Calculated properties

GaNbC2 (P63mc) / DFT (PBEsol) / V/N 14 Å3/atom
K6ZnSe4 (P6_3mc), (0001) plane strained biaxially by +1.5% / DFT (PBE) / theoretical direct gap E_g,dir 1.607 eV
Ba3Ga3Si2TaO14 (P321) / DFT (PBE) / theoretical VBM–CBM gap 4.0 eV
YSc2InN4 (P2/m) / DFT (PBEsol) / lowest zone-center optical phonon frequency (negative if imaginary) 113.4 cm⁻¹
Sn2SiGeO8 (Immm), (001) plane strained biaxially by +2% / DFT (PBEsol) / harmonic mean of the directional hole effective masses 1.401 mₑ
α-GeS, (100) plane strained biaxially by +3% / rev-vdW-DF2 / theoretical VBM–CBM gap 1.3 eV; vs experimental value: unstrained GeS (Pnma): band gap 1.6 eV
wurtzite BN / DFT-LDA / theoretical direct gap E_g,dir 8.270 eV; vs experimental value: BN (hexagonal (layered), P63/mmc): smallest direct gap 6.42 eV (film, 300 K, photocurrent excitation spectroscopy)
GeSc2Se2Te2 (I-4m2), at a pressure of 4 GPa / DFT (PBEsol) / V/N 24 Å3/atom
SbBN2 (C2/m), under biaxial strain of +2.4% in the (100) plane, other dimensions fixed / rVV10 (remark: doubtful: the gap is so narrow that the bands may be inverted) / CBM effective mass 0.54 mₑ
W3Mo2 (Fmmm), (001) plane strained biaxially by -2% / DFT (PBEsol) / electronic density of states near the Fermi level (within about 0.2 eV) 0.512 states/eV per atom / elastic strain energy 22.58 meV per atom / avg. in-plane stress (+ = tension) -11.83 GPa
Cd2Sn2S3Se (P1), on the lattice of Pb2Sn2S3Se / HSE06@PBE / theoretical direct gap E_g,dir 1.348 eV
LuGaAl2O6 (R3) / DFT (PBE) / Debye characteristic temperature from elastic data 555.8 K
CoNiGeSi (P2_1), (001) plane strained biaxially by -2% / PET-MAD-S 1.6 (machine-learned potential) / elastic strain energy 6.452 meV per atom / avg. in-plane stress (+ = tension) -4.504 GPa
ScNbMo2Fe2 (Imm2), [010] axis strained uniaxially by -1% / SevenNet-l3i5 (machine-learned potential) / elastic strain energy 0.532 meV per atom / uniaxial stress (tension positive) -1.057 GPa
Sr3P4 (Fdd2) / PBE+D3(BJ) (remark: doubtful: it includes the strain energy of another functional's geometry) / enthalpy of formation -1.0 eV atom⁻¹
SnSiGe2 (R3m) / DFT (PBE) / V/N 26 Å3/atom